We ran GGA-PBE on a neutral Ge antisite on the Mg site (Ge<sub>Mg</sub>) (site 2 of 2) in ordered MgGe<sub>0.5</sub>Si<sub>0.5</sub>N<sub>2</sub> (Pc, #7) (vs. pure elements, 32 atoms/cell) and found that its E<sub>form</sub> is 4.1 eV.

When an ordered Cs<sub>0.5</sub>Rb<sub>0.5</sub>O(100) slab (Imm2, #44) (4.2 Å thick layer) is calculated with PBE+D4, the E<sub>vac</sub> − E<sub>VBM</sub> is 1.9 eV.

We ran revPBE+D3(BJ) on a (111) film of SrF2 (about 10 Å thick, with Cl for the outermost F) and found that its EA is 3.0 eV.

We ran GGA-PBEsol on CoAg (R-3m, #166) and found that its density of states N(E) averaged over approximately E<sub>F</sub> ± 0.2 eV is 1.091 states/eV per atom, its mean Fermi velocity ⟨v<sub>F</sub>⟩ is 3.280 10⁵ m/s, its near-E<sub>F</sub> spin polarization is -73.65 % and its highest spin moment of any atom is 1.753 μ_B.

When the (110) surface of chalcopyrite CuInSe2 (I-42d) (8.3 Å film) is calculated with AM05, the EA is 4.2 eV. As measured, CuInSe2 (chalcopyrite, I-42d) has an electron affinity of 4.26 eV.

We ran GGA-PBEsol on a SrSnP(100) slab (P4/nmm, #129) (6.5 Å thick layer) and found that its average nearest-neighbor distance is 2.620 Å, its z<sub>max</sub> − z<sub>min</sub> of the slab's atomic positions is 4.293 Å and its minimum interatomic distance is 2.418 Å.

We ran MACE-MPA-0 (machine-learned potential) on a neutral As-on-In antisite in In2AlPAs2 (Cm) (30-atom cell, from the pure elements) and found that its E<sub>form</sub> is 1.4 eV.

When ordered Hf<sub>0.5</sub>Zr<sub>0.5</sub>GeSiN<sub>4</sub> (Pm, #6) is calculated with GGA-PBEsol (remark: doubtful: it includes the strain energy of another functional's geometry), the formation energy is -1.0 eV per atom.

We ran LAK on Cd on the Al site (Cd<sub>Al</sub>) in ordered In<sub>0.5</sub>GaAl<sub>0.5</sub>O<sub>3</sub> (R3, #146) (1 of 4 replaced) (remark: doubtful: it includes the strain energy of another functional's geometry) and found that its substitution energy is 7.3 eV.

When an YPtCd(110) slab (I4mm, #107) (5.2 Å thick layer) is calculated with GGA-PBEsol, the work function Φ is 3.5 eV.

When a VCr<sub>3</sub>B<sub>3</sub>C(010) slab (Amm2, #38) (7.3 Å thick layer) is calculated with DFT-LDA (remark: doubtful), the work function Φ is 4.6 eV.

We ran PET-OMat-S (machine-learned potential) on an ordered GaP<sub>0.2</sub>As<sub>0.4</sub>Sb<sub>0.4</sub>(11-20) slab (R3m, #160) (8.2 Å thick layer) and found that its surface energy σ is 0.4 J m-2.